We ran DFT-HSE06 on BaSrHfS4 in Cmmm, orthorhombic and found that its volume is 27 Å³ per atom.
We ran PET-OMAD-S (machine-learned potential) on NbV3Ir4 in I4/mmm, tetragonal and found that its volume is 14 Å³ per atom.
We ran MACE-MPA-0 (machine-learned potential) on Pb2TeO5 in C2/m, monoclinic and found that its volume is 19 Å³ per atom. In experiments on Pb2TeO5 (Cc), the volume is 14.62 Å³/atom (diffraction).
When SrMgAgAl2 in Imm2, orthorhombic is calculated with PET-OMat-S (machine-learned potential), the volume is 24 Å³ per atom.
When W3Ag in Immm, orthorhombic is calculated with DFT-r2SCAN, the volume is 16 Å³ per atom.
We ran OFR2 on Ga-III in I4/mmm and found that its volume is 17 Å³ per atom. In experiments on Ga (Cmcm), the volume is 18.68 Å³/atom (257 K, diffraction).
We ran DFT-PBEsol on InAl3P3Sb in Cm and found that its volume is 24 Å³ per atom.
When half-Heusler ScNiBi in F-43m, cubic is calculated with DFT-PBEsol, the volume is 20 Å³ per atom.
When Nb2Au3 in I4/mmm, tetragonal is calculated with DFT-r2SCAN, the volume is 17 Å³ per atom.
We ran DFT-PBEsol on Zn3SnSi2O9 in C2, monoclinic and found that its volume is 14 Å³ per atom.
We ran rVV10 on TeS in C2, monoclinic (remark: doubtful: it relaxed to a cell whose proportions differ from the given one's by over 8%) and found that its volume is 29 Å³ per atom.
We ran SevenNet-0 (machine-learned potential) on OsFeP2 in Pmc21, orthorhombic (remark: doubtful: it relaxed to a cell whose proportions differ from the given one's by over 8%) and found that its volume is 13 Å³ per atom.
We ran SevenNet-l3i5 (machine-learned potential) on Co5Cu2 in R-3m, rhombohedral and found that its volume is 11 Å³ per atom.
We ran MACE-MPA-0 (machine-learned potential) on Hf2Fe2Ir4Co3NiGa4 in Fmm2, orthorhombic and found that its volume is 14 Å³ per atom.
We ran DFT-r2SCAN on PtNi6Zn2 in C2/m and found that its volume is 12 Å³ per atom.
When Sr4PSbCl2 in P2/m, monoclinic is calculated with DFT-HSE06, the volume is 33 Å³ per atom.